{"formula": "BaSnRhGe₂", "sg": "Fmm2", "xc": "rev-vdW-DF2", "N(E) within ~0.4 eV of E_F [states/eV per atom]": 0.434}
{"formula": "Cu₃TaS₃Te", "sg": "R3m", "case": "neutral interstitial oxygen (Oᵢ), 32-atom cell, from the pure elements", "xc": "PBEsol", "energy of formation [eV]": -0.8}
{"formula": "RhPtAg", "sg": "P2/m", "xc": "HSE06", "cell volume per atom [A^3/atom]": 15}
{"formula": "Ni₅Ge₂", "sg": "Cccm", "case": "neutral germanium vacancy (VGe), 28-atom cell", "xc": "PBEsol", "N(E) within ~0.4 eV of E_F [states/eV per atom]": 0.860}
{"formula": "Nb₁₄WZn", "sg": "P4/mmm", "case": "neutral interstitial hydrogen (Hᵢ), 32-atom cell", "xc": "r²SCAN", "N(E) within ~0.4 eV of E_F [states/eV per atom]": 0.971}
{"formula": "(100)-oriented WTiSiGe₃ surface", "sg": "C2", "case": "8.4 Å film", "xc": "HSE06", "theoretical band gap [eV]": 0.0}
{"formula": "Ca₂RhGeSn", "sg": "C2/m", "case": "neutral calcium vacancy (VCa) (6-fold site), 30-atom cell, from the pure elements", "xc": "r²SCAN", "energy of formation [eV]": 2.6}
{"formula": "Sn3P4", "sg": "R-3m", "case": "(11-20) surface, 10.2 Å film", "xc": "r2SCAN+D3(BJ)-ATM", "N(E) within ~0.2 eV of E_F [states/eV per atom]": 0.222}
{"formula": "(100)-oriented Cu₂Zn₃ surface", "sg": "Fdd2", "case": "8.7 Å film", "xc": "HSE06", "theoretical band gap [eV]": 0.0}
{"formula": "(110)-oriented Y₅Ir₄In surface", "sg": "P4/mmm", "case": "4.7 Å film", "xc": "rev-vdW-DF2", "E_vac − E_F [eV]": 3.5}
{"formula": "Mg₂La₃Ag", "sg": "P4/mmm", "xc": "r²SCAN", "N(E) within ~0.4 eV of E_F [states/eV per atom]": 0.989}
{"formula": "WAs", "sg": "Pnma", "xc": "HSE06", "N(E) within ~0.4 eV of E_F [states/eV per atom]": 0.354}
{"formula": "Hf₂Ti₂C₃N", "sg": "R-3m", "case": "neutral nitrogen vacancy (VN), 32-atom cell, from the pure elements", "xc": "HSE06", "remark": "doubtful: it includes the strain energy of another functional's geometry", "energy of formation [eV]": 2.5}
{"formula": "(100)-oriented Au₃Ag₈ surface", "sg": "C2/m", "case": "4.4 Å film", "xc": "r²SCAN", "remark": "doubtful", "N(E) within ~0.2 eV of E_F [states/eV per atom]": 0.297}
{"formula": "PtSe₂Br₂", "case": "neutral selenium vacancy (VSe) in a sheet, 20-atom cell", "xc": "r²SCAN", "remark": "doubtful", "electron affinity [eV]": 6.2}
{"formula": "Tl₂HfCl₄Br₂", "sg": "C2/m", "xc": "PBEsol", "G_VRH [GPa]": 2.99, "aggregate Young's modulus Y (VRH) [GPa]": 8.34, "VRH Poisson's ratio": 0.397, "polycrystalline longitudinal sound velocity [km/s]": 1.747, "shear sound speed (polycrystalline) [km/s]": 0.722, "Debye temperature from elastic constants [K]": 79.52}
{"formula": "Ca₂ZrSnS₆", "sg": "P2₁/c", "xc": "r²SCAN", "remark": "doubtful: it includes the strain energy of another functional's geometry", "formation energy per atom [eV atom⁻¹]": -1.6}
{"formula": "TaCo2Al", "sg": "Fm-3m", "case": "Cd substituting for Al, 1 in 8", "xc": "PBEsol", "lattice constant a [angstrom]": 5.906, "mean distance between the dopant and its 8 nearest neighbours [angstrom]": 2.632, "atomic volume change ΔΩ/Ω_0 [%]": 0.908}
{"formula": "CdZn5Se4TeS", "sg": "P3", "xc": "Stillinger-Weber (force field)", "bulk elastic modulus [GPa]": 72}
{"formula": "Hf₄S₄SeTe₃", "sg": "P1", "case": "phosphorus on the tellurium site (PTe) (site 3 of 3), 1 in 6", "xc": "r2SCAN+D3(BJ)", "energy of substitution [eV]": 1.0}
{"formula": "(110)-oriented CaLaS₂ surface", "sg": "P4/mmm", "case": "11.5 Å film", "xc": "HISS+SOC", "E_vac − E_F [eV]": 1.7}
{"formula": "InGa₇PSb₇", "sg": "Cm", "case": "neutral gallium vacancy (VGa) (site 7 of 7), 32-atom cell, from the pure elements", "xc": "HSE06", "remark": "doubtful: it includes the strain energy of another functional's geometry", "energy of formation [eV]": 2.9}
{"formula": "CrHg5O6", "sg": "C2/c", "xc": "r²SCAN", "lattice constant a [angstrom]": 11.30, "lattice constant b [angstrom]": 11.82, "c lattice constant [angstrom]": 6.671, "measured": "a = 11.25, b = 11.63, c = 6.595 Å (X-ray powder diffraction, on the paper's own axes)"}
{"formula": "(110)-oriented ordered Rb₀.₈K₀.₂I surface", "sg": "I4/mmm", "case": "14.5 Å film", "xc": "N12", "IP [eV]": 5.3}
{"formula": "La2PdAl2", "sg": "C2/m", "case": "(001) surface, 9.2 Å film", "xc": "r²SCAN", "remark": "doubtful: the cells may differ in a second way, such as a distortion that only some of them made, so their differences needn't come from the stated change", "surface energy [J/m²]": 1.0}
{"formula": "Ba5As2", "sg": "C2/c", "xc": "PET-OMat-S (machine-learned potential)", "cell volume per atom [A^3/atom]": 44}
{"formula": "In3Se2", "sg": "R-3m", "xc": "PET-OMAD-S (machine-learned potential)", "formation energy per atom [eV atom⁻¹]": -0.4}
{"formula": "(110)-oriented fergusonite GdNbO₄ surface", "case": "14.4 Å film", "xc": "HSE06", "IP [eV]": 6.2}
{"formula": "(10-10)-oriented Ge₂Si surface", "sg": "P-3m1", "case": "6.8 Å film, hydrogen-capped", "xc": "HSE06", "electron affinity [eV]": 3.0}
{"formula": "InSbGeTe₄", "sg": "R3m", "case": "isolated sheet, 1 layer", "xc": "LDA", "cleaving energy [J/m²]": 0.3}
{"formula": "(11-20)-oriented RbAlSbH surface", "sg": "R3m", "case": "4.4 Å film", "xc": "HSE06", "theoretical band gap [eV]": 2.3}
{"formula": "(11-20)-oriented LaPd₂Ga surface", "sg": "R-3m", "case": "6.6 Å film", "xc": "r²SCAN", "N(E) within ~0.2 eV of E_F [states/eV per atom]": 0.569}